DFT results

CuCrZrSe4 [Cm] / r2SCAN+rVV10 / largest atomic moment 2.94 μB / magnetisation 0.00 T / lead of parallel spins over the best other order -1 meV per magnetic atom
LaCrN2 [P4/mmm] / GGA-PBE / energy above competing phases 23 meV/atom
BaHfTe3 [P6_3/mmc] / r²SCAN / formation energy -1.36 eV per atom
Ni5Cu4Be3 [P4/mmm] / r²SCAN / volume 9.9 Å³ per atom
Ba2SiP4 [I-42d] / r2SCAN+rVV10 / formation energy -0.97 eV per atom
HgNO3 [P-1] / r2SCAN+rVV10 / formation energy -0.33 eV per atom
MnPt3Si [P4/nmm] / GGA-PBE / formation energy -0.60 eV per atom
CsFe2O3(OH) [Ama2] / GGA-PBE / density 3.95 g/cm³ / energy above competing phases -20 meV/atom / cohesive energy 4.52 eV/atom
LiO2 [Pnma] / r²SCAN / largest atomic moment 0.34 μB / magnetisation 0.43 T / size of the spin polarisation at Fermi level 100 % / lead of parallel spins over the best other order 7 meV per magnetic atom
SrTiO3 [R-3] / HSE06 / calculated band gap 5.42 eV [measured: SrTiO3 (Pm-3m): band gap = 3.2 eV (298 K)]
ordered Cs0.5Na0.5MnAs [P4/nmm] / r2SCAN+rVV10 / formation energy -0.63 eV per atom
Pb2(SeO4)F2 [C2/c] / r2SCAN+rVV10 / density 7.39 g/cm³ / energy above competing phases -8 meV/atom / cohesive energy 4.05 eV/atom
MnCrTe2 [P-3m1] / r2SCAN+rVV10 / formation energy -0.41 eV per atom
NaScSe2 [R-3m] / HSE06 / calculated band gap 2.20 eV
K2O3(ClO4) [Pmn2_1], species: O2, start: crystal / r²SCAN / mass that the first step gives off as O2 35.5 %
K2HgGeO4 [I-4] / r2SCANh / formation energy -1.52 eV per atom
BPH3F5 [P-1] / r2SCAN+D4 / density 2.16 g/cm³
LaCo2Ge2 [I4/mmm] / r²SCAN / net magnetic moment 0.00 μB per atom
PbBi2S4 [R-3m] / r²SCAN / density 6.61 g/cm³ / energy above competing phases 23 meV/atom / cohesive energy 3.22 eV/atom [measured: PbBi2S4 (galenobismutite, Pnma): density = 7.12 g/cm³ (from X-ray cell)]
Li2MnO2 [I2_12_12_1] / r²SCAN / volume 10.0 Å³ per atom [measured: Li2MnO2 (P-3m1): volume = 9.38 Å³/atom (diffraction)]
Fe2CrO4 [Imma] / r2SCAN+U / calculated least direct gap 1.79 eV
FeSc(BO3)2 [R-3] / GGA-PBE / net magnetic moment 0.00 μB per atom
Rb4Fe4O7F2 [P321] / r²SCAN / formation energy -1.98 eV per atom
Ti5Sn [Cmmm] / r²SCAN / density 5.48 g/cm³ / energy above competing phases 39 meV/atom / cohesive energy 4.64 eV/atom / states at Fermi level 0.60 per eV per atom
Mo2TeBr5 [C2/m] / r2SCAN+D4 / net magnetic moment 0.00 μB per atom
NbMoTe [P4/nmm] / r2SCAN+rVV10 / net magnetic moment 0.00 μB per atom
rocksalt CoO, element: Co / r2SCAN+U+V / mean U by linear response in r2SCAN 6.28 eV / mean V to the ligands by linear response in r2SCAN 0.64 eV
GdRh3Si2 [P6/mmm] / r²SCAN / net magnetic moment 1.18 μB per atom
Ga2S3 [C2/m] / r²SCAN / density 4.02 g/cm³ / energy above competing phases 109 meV/atom / cohesive energy 3.61 eV/atom [measured: Ga2S3 (Cc): cohesive energy = 3.92 eV per atom (heats of formation); Ga2S3 (α): density = 3.65 g/cm³]
HgS [Pa-3] / GGA-PBE / density 7.97 g/cm³ / energy above competing phases 98 meV/atom / cohesive energy 1.68 eV/atom / states at Fermi level 0.02 per eV per atom [measured: HgS (F-43m): cohesive energy = 95 kcal/mol, or 2.06 eV per atom (four-coordinate structure); HgS (phase not stated): density = 8.1 g/cm³ (given as specific gravity)]
D019 Mn3Ga [P6_3/mmc] / r²SCAN / formation energy -0.15 eV per atom
Ba2CrSbO6 [P-6m2] / r2SCAN+rVV10 / volume 13.9 Å³ per atom